[PET-OMAD-S (machine-learned potential)] HfTiV4Mo2N4 [Pmn21], superlattice, 2/2 stacking: formation energy = -0.94 eV atom⁻¹
[r2SCAN] K2Al2SeS3 [Cm]: formation energy = -1.32 eV atom⁻¹
[MACE-MPA-0 (machine-learned potential)] AgIn [Pnma]: formation energy = -0.03 eV atom⁻¹
[LDA] B2 rhodium aluminide [Pm-3m]: formation energy = -1.09 eV atom⁻¹; vs measured: formation enthalpy = -1.102 eV/atom (powder, direct synthesis calorimetry)